Computed values

formula & symmetry & system & functional & computed lowest direct band-gap energy E_dir [eV] & lab value \\
\hline
In2O3 (indium oxide) & #152 & +0.5% biaxial strain in the (11-20) plane & RPBE & 0.541 & unstrained In2O3 (Ia-3): band gap = 2.6 eV \\
ordered Cd0.5Hg0.5S0.5Se0.5 & #156 & - & PBEsol0 & 1.172 & - \\
HfSe2 (hafnium diselenide) & #14 & +2% biaxial strain in the (100) plane, other dimensions held & HSE06@PBE & 1.812 & unstrained HfSe2 (1T, P-3m1): smallest direct gap = 2.02 eV (reflectivity) \\
SrBrI & - & two-dimensional crystal & HSE06@PBE & 5.493 & - \\